Simulation summary

When Na3BiNi2O6 (space group C2/m) is calculated with PBE+U, the largest on-site spin moment is 1.780 Bohr magnetons. In the lab, it shows an ordered moment of 2.16 μB (for Ni, 2 K, saturation magnetisation per Ni above 8.3 T). When ordered MnSe0.75Te0.25 (space group Pmm2, orthorhombic) (under uniaxial strain of -1.2% in the [100] direction) is calculated with GGA-PBE, the largest on-site spin moment is 3.923 Bohr magnetons, the strain energy per atom is 0.768 meV/atom and the σ (uniaxial, tension positive) is -0.881 GPa. We ran LDA on O6Pb2TaTi (space group P4/mmm, tetragonal) ([110] axis strained by +1.6%, remaining dimensions unchanged) (remark: doubtful) and found that its largest on-site spin moment is 0.000 Bohr magnetons. We ran r²SCAN on Na2FeO4 (space group Cmcm) (spins ferromagnetic) and found that its largest on-site spin moment is 1.276 Bohr magnetons.